Calculated properties

* pyrite-type PtSb2: DFT-PBEsol mean atomic volume 22.4 Å³ per atom [experiment: volume = 22.28 Å³/atom (diffraction)]
* Zr5Ru4In (P4/mmm, No. 123): PET-OMAD-S (machine-learned potential) mean atomic volume 17.9 Å³ per atom
* 87R-SiC (R3m, No. 160): PET-OMat-S+D3(BJ) (machine-learned potential) mean atomic volume 10.3 Å³ per atom [experiment: volume = 10.36 Å³/atom (diffraction)]
* rock salt InN: rSCAN mean atomic volume 12.6 Å³ per atom [experiment: InN (P63mc): volume = 15.39 Å³/atom (diffraction)]
* MnRh2SeO8 (P2/m, No. 10): DFT-PBEsol (remark: doubtful) mean atomic volume 10.1 Å³ per atom
* Cu6Sn (R-3m, No. 166): DFT-PBEsol mean atomic volume 12.9 Å³ per atom
* Cd3PbTe4 (Pm-3m): vdW-DF2 mean atomic volume 34.5 Å³ per atom
* Pb3S2Te (C2/m, No. 12), C2/m-ordered: PET-OMat-S (machine-learned potential) mean atomic volume 29.8 Å³ per atom
* Lu2ZnSi2 (Immm, No. 71): r2SCAN+SOC mean atomic volume 18.7 Å³ per atom
* V3Re4Si (Pmmm): DFT-PBEsol mean atomic volume 13.4 Å³ per atom
* RaHg2P2 (P-3m1, No. 164): DFT-r2SCAN mean atomic volume 27.0 Å³ per atom
* TiMo2Ge2 (P4/mbm, No. 127): PET-MAD-S 1.6 (machine-learned potential) mean atomic volume 15.3 Å³ per atom